InxGa1−xSe (x = 0.896) (space group P-6m2), random mixed crystal by r²SCAN+rVV10 -> cell volume per atom 28.9 Å³/atom
NbxTa1−xS2 (x = 0.25) (space group P63/mmc), random mixed crystal by r²SCAN+rVV10 -> cell volume per atom 19.5 Å³/atom
NbxTb1−xB2 (x = 0.5) (space group P6/mmm), random mixed crystal by r²SCAN -> cell volume per atom 10.5 Å³/atom
double perovskite Sr2CoTeO6 by r²SCAN+U -> cell volume per atom 12.6 Å³/atom
Ta0.222V0.778Si2 (space group P6222), random alloy by r²SCAN -> cell volume per atom 13.0 Å³/atom
Cu2Zn0.25Mn0.75SiS4 (space group Pmn21), random mixed crystal by r²SCAN -> cell volume per atom 18.3 Å³/atom
BaxSr1−xCu2O2 (x = 0.25) (space group I41/amd), random mixed crystal by r²SCAN -> cell volume per atom 15.1 Å³/atom
BPS4 (space group I222) by r²SCAN+rVV10 -> cell volume per atom 21.7 Å³/atom [experiment: volume = 22.15 Å³/atom (diffraction)]
SrV2O6 (space group Pnma) by r²SCAN -> cell volume per atom 12.5 Å³/atom [experiment: volume = 12.49 Å³/atom (diffraction)]
Ti2AlC0.25N0.75 (space group P63/mmc), random mixed crystal by r²SCAN -> cell volume per atom 13.2 Å³/atom
Ti2Ga0.25Sn0.75C (space group P63/mmc), random alloy by r²SCAN -> cell volume per atom 14.6 Å³/atom
GeSb6Te10 (space group R-3m) by r²SCAN+rVV10 -> cell volume per atom 32.0 Å³/atom
Gd2Si2O7 (space group P21/c) by r²SCAN -> cell volume per atom 11.9 Å³/atom [experiment: Gd2Si2O7 (P-1): volume = 12.29 Å³/atom (diffraction)]
NixMg1−xWO4 (x = 0.875) (space group P2/c), random mixed crystal by r²SCAN+U -> cell volume per atom 10.7 Å³/atom
SmSbTe (space group P4/nmm) by r²SCAN+rVV10 -> cell volume per atom 28.8 Å³/atom
Sc0.5Ta0.5CoGe (space group Pnma), random alloy by r²SCAN -> cell volume per atom 14.6 Å³/atom